| compound | symmetry | case | theory | remark | formation energy from the elements [eV/atom] | experiment |
|---|---|---|---|---|---|---|
| ordered ReSe₁.₅Te₀.₅ | - | two-dimensional crystal | PET-OMAD-S (machine-learned potential) | - | -0.13 | - |
| GaP (gallium phosphide) | - | - | PBE | - | -0.42 | formation enthalpy = -24 kcal/mol (298 K) |
| cubic Ag$_{3}$Sb (silver antimonide) | Pm-3m, cubic | - | PBEsol | doubtful: it includes the strain energy of another functional's geometry | 0.04 | Ag3Sb (Pmm2): formation enthalpy = -0.5199 kJ/mol (powder, EMF) |
| orthorhombic W$_{2}$CoNi intermetallic | Pmmm, orthorhombic | - | PET-OMat-S (machine-learned potential) | - | 0.06 | - |
| hexagonal CdIn$_{2}$SnO$_{6}$ (cadmium indium tin oxide) | P-6m2, hexagonal | - | PBE | - | -1.29 | - |
| trigonal Zn$_{2}$Cd$_{4}$S$_{5}$Te | P3m1, trigonal | - | r2SCAN+D3(BJ) | - | -0.81 | - |
| TiRuO3 | R3c | - | PBE | - | -2.00 | - |
| GeCO4 | P4/nbm | - | LDA | - | -0.99 | - |
| trigonal ordered W$_{0.5}$Mo$_{0.5}$S$_{1.25}$Se$_{0.75}$ | P3m1, trigonal | - | r2SCAN+rVV10 | doubtful: it includes the strain energy of another functional's geometry | -0.86 | - |
| orthorhombic AlIn$_{2}$NSb$_{2}$ | Imm2, orthorhombic | - | PBEsol | - | -0.05 | - |
| Pb2LaNbO6 | Pmm2 | - | SevenNet-l3i5 (machine-learned potential) | - | -2.16 | - |
| orthorhombic TaSr$_{2}$O$_{2}$S$_{2}$ | Imm2, orthorhombic | - | vdW-DF-C09 | - | -2.45 | - |
| hexagonal Sr$_{3}$GaN$_{3}$ (strontium gallium nitride) | P6$_{3}$/m, hexagonal | - | PBE | doubtful: it includes the strain energy of another functional's geometry | -0.86 | - |
| cubic AgF$_{2}$ (silver fluoride) | Fm-3m, cubic | - | PET-MAD-S 1.6 (machine-learned potential) | doubtful: it includes the strain energy of another functional's geometry | -1.18 | AgF2 (Pbca): formation enthalpy = -364.9 kJ/mol, or -1.261 eV/atom (298 K) |
| Sc2LuAlO6 | R3 | - | SevenNet-l3i5 (machine-learned potential) | - | -3.39 | - |
| orthorhombic ordered WSi$_{1.5}$Ge$_{0.5}$ | Amm2, orthorhombic | - | SCAN | doubtful: it includes the strain energy of another functional's geometry | -0.17 | - |